Mg3Pt4Zn (C2/m)
functional: r2SCAN
lattice constant a: 5.866 angstrom
b-axis lattice constant: 5.864 angstrom
lattice constant c: 7.604 angstrom

V3Al (Cmmm), neutral vanadium monovacancy (v_V) (next to 4 Al and 10 V), 36 atoms per supercell
functional: HSE06
density of states N(E) averaged over approximately E_F ± 0.4 eV: 0.790 states/eV per atom

SrVZnF6 (11-20) surface (P312), slab thickness = 10.8 Å
functional: PET-OMat-S (machine-learned potential)
surface energy σ: 0.58 J/m²

chalcopyrite AgAlS2 (I-42d)
functional: LDA
mean atomic volume: 20.1 Å³ per atom
measured: volume 20.80 Å³/atom (diffraction)